{"formula": "triclinic sodium manganese trifluoride", "sg": "P1", "xc": "r2SCAN", "computed band gap [eV]": 2.64}
{"formula": "tetragonal CsMn₂N₂", "sg": "I4/mmm", "xc": "r2SCAN", "computed band gap [eV]": 0.00}
{"formula": "Ag3Bi2O6Cl", "sg": "P-31m", "xc": "HSE06", "computed band gap [eV]": 0.00}
{"formula": "tetragonal BaRuGe₄", "sg": "I4/mcm", "xc": "r2SCAN", "computed band gap [eV]": 0.00}
{"formula": "LuHfNbO6", "sg": "Pc", "xc": "HSE06", "computed band gap [eV]": 5.00}
{"formula": "orthorhombic CsMoO₂F₃", "sg": "Imma", "xc": "HSE06", "computed band gap [eV]": 5.15}
{"formula": "rhombohedral sodium lutetium sulfide", "sg": "R3̄m", "xc": "HSEsol", "computed band gap [eV]": 3.12}
{"formula": "orthorhombic Li₂CoOSe", "sg": "Pmma", "xc": "r2SCAN", "computed band gap [eV]": 0.69}
{"formula": "α-tin selenide", "sg": "Pnma", "xc": "r2SCAN", "computed band gap [eV]": 0.94, "experiment": "band gap = 0.92 eV (orthorhombic GeSe-type)"}
{"formula": "orthorhombic K₂ZnO₂", "sg": "Ibam", "xc": "HSE06", "computed band gap [eV]": 3.71}
{"formula": "scotlandite (lead sulfite)", "xc": "PBE", "computed band gap [eV]": 3.16}
{"formula": "tetragonal barium yttrium tantalate", "sg": "I4/m", "xc": "r2SCANh", "computed band gap [eV]": 4.94, "experiment": "Ba2YTaO6 (Fm-3m): band gap = 4.6 eV (powder, diffuse reflectance)"}